{"compound": "NbPd7", "space_group": "Cmmm", "method": "r2SCAN", "volume [A^3/atom]": 15.1}
{"compound": "YZr2N3 (yttrium zirconium nitride)", "space_group": "P-3m1, no. 164", "method": "r2SCAN", "volume [A^3/atom]": 12.8}
{"compound": "ZrGe2O6", "space_group": "P42/mnm", "method": "r2SCAN+rVV10", "volume [A^3/atom]": 10.4}
{"compound": "K2NiF4-type Ba2RuO4", "space_group": "I4/mmm", "method": "r2SCAN", "volume [A^3/atom]": 15.5}
{"compound": "B20 nickel monosilicide", "space_group": "P213, no. 198", "experiment": "NiSi (Pnma): volume = 12.10 Å³/atom (diffraction)", "method": "r2SCAN", "volume [A^3/atom]": 11.1}
{"compound": "DyO4Sb", "space_group": "P-1, no. 2", "method": "r2SCAN", "volume [A^3/atom]": 12.5}
{"compound": "La-Ir-Al compound LaIr2Al2", "space_group": "P4/nmm, no. 129", "method": "r2SCAN", "volume [A^3/atom]": 18.9}
{"compound": "Y3ScS6", "space_group": "R3", "method": "r2SCAN", "volume [A^3/atom]": 24.3}
{"compound": "B2Bi2CaO7", "space_group": "P63/m, no. 176", "method": "r2SCAN+rVV10", "volume [A^3/atom]": 12.1}
{"compound": "GaAlTe3", "space_group": "Cc", "method": "r2SCAN", "volume [A^3/atom]": 32.5}
{"compound": "ordered Cd0.8Zn0.2Te", "space_group": "I-4, no. 82", "method": "HSE06", "volume [A^3/atom]": 33.9}
{"compound": "Mg2SiO4 (dimagnesium silicate)", "space_group": "Cmc21, no. 36", "experiment": "Mg2SiO4 (Pnma): volume = 10.34 Å³/atom (diffraction)", "method": "r2SCAN0", "volume [A^3/atom]": 8.5}
{"compound": "Gd2Ge2O7 (gadolinium digermanate)", "space_group": "P1, no. 1", "experiment": "volume = 13.02 Å³/atom (diffraction)", "method": "r2SCAN", "volume [A^3/atom]": 13.0}
{"compound": "Th3SnC (thorium tin carbide)", "space_group": "Cmcm, no. 63", "method": "r2SCAN", "volume [A^3/atom]": 26.3}
{"compound": "K2HgSnSe4", "space_group": "I-42m", "experiment": "volume = 28.27 Å³/atom (diffraction)", "method": "HSEsol", "volume [A^3/atom]": 28.0}
{"compound": "MgMnO4 (magnesium manganese oxide)", "space_group": "Cmcm, no. 63", "method": "r2SCAN+U", "volume [A^3/atom]": 11.9}
{"compound": "RaCaDy4O8 (radium calcium dysprosium oxide)", "space_group": "Pmc21, no. 26", "method": "PBE0", "volume [A^3/atom]": 15.1}
{"compound": "GaSiO3", "space_group": "I41/a", "method": "r2SCAN", "volume [A^3/atom]": 15.8}
{"compound": "L12 triiron aluminide", "space_group": "Pm-3m, no. 221", "method": "r2SCAN", "volume [A^3/atom]": 12.1}
{"compound": "ScNb2O6", "space_group": "P21/c", "method": "r2SCAN", "volume [A^3/atom]": 11.9}
{"compound": "Ti-Ni-Ir compound TiNiIr2", "space_group": "Cmmm, no. 65", "method": "r2SCAN", "volume [A^3/atom]": 13.4}
{"compound": "CaPbTe2 (calcium lead telluride)", "space_group": "I41/amd, no. 141", "method": "r2SCAN+rVV10", "volume [A^3/atom]": 33.3}
{"compound": "Hf2N (dihafnium nitride)", "space_group": "P42/mnm, no. 136", "method": "r2SCAN", "volume [A^3/atom]": 15.3}
{"compound": "Zn (zinc metal)", "space_group": "Fm-3m, no. 225", "experiment": "Zn (P63/mmc): volume = 15.21 Å³/atom (diffraction)", "method": "r2SCAN", "volume [A^3/atom]": 14.3}